First-principles data

Compound, Space group, Case, Theory, Remark, Result, experiment
GaAl2P3, P3m1, -2.4% biaxial strain in the (0001) plane, PBE0@PBE, -, calculated energy band gap 2.59 eV, -
β-Si3N4, P63/m, "+2.4% biaxial strain in the (0001) plane, other dimensions held", DFT (PBEsol), -, static k value 8.5, "unstrained Si3N4 (β, P63/m): static permittivity = 7.9 (ceramic, 298 K)"
orthorhombic W2MoO9, Cmmm, -, PET-OMat-S (machine-learned potential), -, cell volume per atom 15.5 A^3/atom, -
trigonal ordered Ga0.5Al0.5N, P3m1, -, DFT (LDA), -, calculated energy band gap 2.55 eV, -
B1 CsI, -, -, DFT (r2SCAN), -, hole effective mass m_h* harmonically averaged over directions 1.353 m_e, -
TiPdNi2Si4, Pm, -3% biaxial strain in the (001) plane, revPBE, -, calculated energy band gap 0.00 eV, -
C, Fd-3m, -, DFT (r2SCAN), without LO-TO splitting, top zone-centre optical mode 1323 cm-1, "highest zone-centre phonon = 1332 cm⁻¹ (diamond, single crystal, Raman)"
orthorhombic NbW3Se8, Pmm2, -, DFT (r2SCAN), -, DOS within ~0.4 eV of E_F 0.263 states/eV per atom, -
tetragonal CdCl2, P-4m2, -, DFT (PBE), -, calculated smallest direct gap 2.938 eV, "CdCl2 (R-3m): band gap = 6.4 eV (single crystal, near-normal-incidence reflectance)"
monoclinic LuSbPNF2, Pm, "(010) biaxial strain, ε = +2.4%", PET-OMat-S (machine-learned potential), -, cell volume per atom 19.1 A^3/atom, -
monoclinic TiVO4, C2/c, -, PET-OMat-S (machine-learned potential), -, cell volume per atom 10.5 A^3/atom, -
SnBiSbS4, -, nanosheet, DFT (PBEsol), doubtful, E_vac − E_CBM 5.14 eV, -
B2 LiAu, -, -, DFT (PBEsol), -, cell volume per atom 14.3 A^3/atom, -
hexagonal BNbC2, P63mc, -, RPBE, -, lowest optical-branch frequency at the BZ center (negative for an imaginary mode) -95.87 cm-1, -
trigonal Cu2Pt3, P-3m1, -, EAM (force field), -, cell volume per atom 13.9 A^3/atom, -
orthorhombic PtPdSi2, Pmc21, "(010) biaxial strain, ε = +2.4%", DFT (PBE), -, cell volume per atom 15.6 A^3/atom, -
anti-Ruddlesden-Popper Ca4Sb2O, I4/mmm, "(001) biaxial strain, ε = -3%", DFT (PBEsol), -, lattice constant a 4.510 Å; c 16.44 Å; crystal density 4.170 g cm⁻³; average nearest-neighbor distance 2.658 Å; minimum distance from Sb to its nearest neighbors 3.172 Å; longest center-to-vertex distance in the Sb coordination polyhedron 3.220 Å, unstrained Ca4Sb2O (I4/mmm): a = 4.677 Å
W4SeS7, Cm, -2.4% biaxial strain in the (100) plane, PET-OMat-S+D3(BJ) (machine-learned potential), -, strain energy 17.95 meV per atom; average in-plane stress (tensile positive) -6.992 GPa, -
hexagonal CdTe, P6422, -, DFT (PBEsol), -, K_0 47 GPa, "CdTe (zincblende, F-43m): bulk modulus = 42 GPa"
ZnGeO3, R3c, on the lattice of ZnSnO3, DFT (r2SCAN), -, calculated smallest direct gap 0.815 eV, -
orthorhombic Cd2MnS3, Imm2, uniaxial strain ε = +0.75% along [010], DFT (PBEsol), -, calculated energy band gap 0.37 eV, -
orthorhombic Na2NiGe2O6, Fdd2, -, PBE+U, -, formation enthalpy -1.97 eV per atom, -
rhombohedral Co2CrFe3O8, R-3m, "(0001) biaxial strain, ε = +0.75%", DFT (PBE), -, out-of-plane strain normal to (0001) -0.607 %, -
cubic LiCuTi4S8, F-43m, uniaxial strain ε = +1% along [111], GFN1-xTB (tight binding), -, DOS within ~0.4 eV of E_F 0.923 states/eV per atom; strain energy 0.508 meV per atom; uniaxial stress σ (positive in tension) 0.860 GPa, -